First-principles data

compound; symmetry; case; theory; remark; calculated band gap Eg [eV]; expt.
monoclinic ZrVS₂Se₂; P2/m, No. 10; 2D sheet, number of layers: 1; PBEsol+DMFT; -; 0.0; -
In3Al2As4Sb; Imm2; (010) surface, 8.5 Å film; HSEsol+SOC; -; 1.2; -
tetragonal RbLiWO₄ (1 0 0); I-4, No. 82; 14.4 Å thin film; HSE06 hybrid DFT; -; 5.8; -
MgPt2Al; P4/mmm; (110) surface, 10.2 Å film; HSE12s+SOC; -; 0.0; -
tetragonal TaNbIn (1 0 0); I4mm, No. 107; 8.7 Å thin film; r2SCAN meta-GGA; -; 0.0; -
hexagonal HfIrGe (10-10); P6₃mc, No. 186; 11.0 Å thin film; r2SCAN meta-GGA; -; 0.0; bulk HfIrGe (Pnma): band gap = 0 eV (a metal, no gap)
monoclinic ScSb₃Se₄Te₂; Pm, No. 6; -; HSE06+D3; -; 1.0; -
monoclinic HgGa₂Se₂ (0 1 0); C2/m, No. 12; 7.5 Å thin film; r2SCAN meta-GGA; -; 0.9; -
rhombohedral MgSc₂O (11-20); R3m, No. 160; 4.8 Å thin film; HSE06 hybrid DFT; -; 0.0; -
β-zirconium monosilicide (1 0 0); -; 7.5 Å thin film; HISS; -; 0.0; bulk ZrSi (phase not stated): band gap = 0 eV (metallic, no gap)
CaNi2SiAs; I4mm; (100) surface, 7.9 Å film; HSE06 hybrid DFT; -; 0.0; -
Ba2MgO3; C2/c; (001) surface, 12.5 Å film; HISS; -; 4.4; -
Ti2Nb3N5; C2/m; -; HSE06 hybrid DFT; -; 0.0; -
tetragonal SrIr₂As₂ (1 0 0); I4/mmm, No. 139; 8.1 Å thin film; DFT (PBEsol); -; 0.0; -
cubic palladium phosphide sulfide (PdPS); P2₁3, No. 198; (0 0 1)-oriented surface, 8.7 Å thin film; r2SCAN meta-GGA; -; 0.0; bulk PdPS (Pbcn): optical gap = 1.38 eV (single crystal, 298 K, optical transmission)
monoclinic Zr₄CS; P2/m, No. 10; -; DFT (PBEsol); -; 0.0; -
Lu2SnGeO7; Imma; -; WC; -; 2.7; -
tetragonal MgMnPd₆ (1 0 0); I4mm, No. 107; 3.9 Å thin film; r2SCAN meta-GGA; -; 0.0; -
trigonal Fe₅Co (11-20); P-3m1, No. 164; 7.9 Å thin film; r2SCAN meta-GGA; -; 0.0; -
La₂AuCu; -; slab cut parallel to the (110) plane, ~8 Å thick, indexed on the ordered crystal's axes, outermost Au replaced by Hg; N12-SX; -; 0.0; -
tetragonal Ta₂Nb₅; I4/mmm, No. 139; -; PBEsol+DMFT; -; 0.0; -
tetragonal Co₂Cu₂Al (0 0 1); I4/mmm, No. 139; 7.1 Å thin film; r2SCAN meta-GGA; -; 0.0; -
GeP; R3m; -; HSE06+D3(BJ); doubtful; 0.4; GeP (C2/m): band gap = 0.9 eV
monoclinic GeAs₅; C2/m, No. 12; -; HSE06 hybrid DFT; -; 0.0; -